First-principles data

When TiO(SeO3) in #14 is calculated with r2SCAN+rVV10, the calculated band gap is 3.09 eV.

When TbNbO4 in #141 is calculated with r2SCAN, at 300 K with vibrations, the volume at 300 K with vibrations by r2SCAN is 14.78 Å³ per atom. Experimentally, TbNbO4 (C2/c) has a volume of 12.99 Å³/atom (296 K, diffraction).

When TaW2TcS8 in #63 is calculated with HSE06+D3, the volume is 16.9 Å³/atom.

We ran DFT (r2SCAN) on a (110)-oriented Co2Al9 surface in #14 (spin polarization neglected) and found that its surface energy is 1.50 J/m2.

We ran r2SCAN+rVV10 on LiTiPtTl in #216 and found that its volume is 16.1 Å³/atom.

We ran r2SCAN+rVV10 on Ba4Al4Ge3Si in #187 and found that its bulk modulus is 51 GPa.

We ran r2SCAN+D4 on AgGeTe3 in #160 and found that its calculated band gap is 0.00 eV.

We ran r2SCAN+rVV10 on Ca3Sc2S5 in #12 and found that its net moment is 0.00 μB/atom.

We ran r2SCAN+rVV10 on Cu2ZnGe5P8 in #81 and found that its density is 4.36 g/cm³, its energy above competing phases is 12 meV/atom and its cohesive energy is 3.83 eV/atom.

When SmTaO4 in #13 is calculated with DFT (r2SCAN), the bulk modulus is 163 GPa.

When KNa4Ca4(AsO4)4F in #82 is calculated with r2SCAN, Reuss's bound at 300 K, the Reuss bulk modulus at 300 K by r2SCAN is 63.6 GPa.

We ran hybrid DFT (HSE06) on MgZnSc3SbS8 in #25 and found that its calculated band gap is 1.24 eV.

We ran DFT (r2SCAN) on the (21-1) surface of Th3SnO8 in P2/c and found that its ionization energy is 6.18 eV.

We ran DFT (r2SCAN) on MgSb2Se2S2 in #12 and found that its volume is 28.1 Å³/atom.

When MgScTi6N8 in #225 is calculated with DFT (r2SCAN), the ratio of the second-greatest to the greatest of the three principal plasma energies is 1, the share of sunlight that a flat surface absorbs is 40 %, the transmittance of daylight through a film 10 nm thick is 72 %, the plasmonic quality −ε1/ε2 at 633 nm is 0.46, the reflectance at 633 nm is 34 % and the contrast of the reflectance between polarisations at 633 nm is 0 points.

When PF3·2HF in #1 is calculated with r2SCAN+rVV10, the shear modulus is 5 GPa and the Young's modulus is 13 GPa.

We ran hybrid DFT (HSE06) on Ca9Sn3Si4O16I8 in #1 and found that its calculated band gap is 3.75 eV.

When Cu2TiO3 in #59 is calculated with a learned potential, harmonic, on a structure that the potential relaxed and DFT didn't, the lowest optical phonon at Γ (negative if imaginary) by a learned potential is 49 cm⁻¹, the highest phonon at Γ without the LO shift by a learned potential is 885 cm⁻¹, the lowest phonon among the waves that double the cell (negative if imaginary) by a learned potential is 37 cm⁻¹, the most imaginary phonon (negative, or 0 if there is none) by a learned potential is 0 cm⁻¹, the top of the phonon spectrum by a learned potential is 885 cm⁻¹ and the mean phonon frequency by a learned potential is 319 cm⁻¹.

We ran HSE06 with spin-orbit coupling on Bi2GeO5 in #36 and found that its spin splitting at the conduction edge in HSE06 is 52 meV, its linear coefficient of the conduction edge's spin splitting in HSE06 is 0.28 eV Å, its share of Rashba's pattern in the conduction edge's spins in HSE06 is 3 %, its share of the conduction edge's spins on one axis in HSE06 is 68 %, its overall share of the conduction edge's spins on one axis in HSE06 is 60 % and its valley splitting of the valence edge in HSE06 is 0.000 meV.

We ran DFT (r2SCAN) on Sr4Zn4Sn19 in #217 and found that its calculated band gap is 0.09 eV.

When ReRuOsB6 in #40 is calculated with DFT (r2SCAN), the energy of formation is -0.35 eV/atom.

We ran HSE06+D3 on Sn2GeS6 in #162 and found that its calculated band gap is 2.03 eV.

When LiAlO2 in #33 is calculated with DD-RSH-CAM, the calculated band gap is 9.43 eV.

When CuSiB6 in #61 (spin polarization neglected) is calculated with hybrid DFT (HSE06), the calculated band gap is 1.83 eV.

We ran DFT (PBEsol) on Cr3N in #182 and found that its energy of formation is -0.37 eV/atom.

When Mn5Si3-type V5Si3 is calculated with DFT (r2SCAN) (remark: the magnetic order is undecided), the largest atomic moment is 0.73 μB, the magnetisation is 0.21 T and the size of the spin polarisation at Fermi level is 3 %.

When Nb6AlSn in #200 is calculated with DFT (r2SCAN) (remark: the magnetic order is undecided), the largest atomic moment is 0.11 μB, the magnetisation is 0.11 T, the size of the spin polarisation at Fermi level is 6 % and the lead of parallel spins over the best other order is 1 meV per magnetic atom.

We ran HSEsol on Ta2Mo2O11 in #2 (remark: without LO-TO splitting) and found that its top optical phonon is 1094 cm-1.

We ran hybrid DFT (HSE06) on Rb2Si2O5 in #14 and found that its calculated least direct gap is 5.98 eV and its calculated band gap with spin-orbit coupling is 5.98 eV.

When InBi in #187 is calculated with r2SCAN+rVV10, the net moment is 0.00 μB/atom.

When ScZrNb2N4 in #166 is calculated with DFT (r2SCAN), the bulk modulus is 280 GPa.

When RaCr2VO6 in #63 is calculated with r2SCAN+U, the density is 5.53 g/cm³.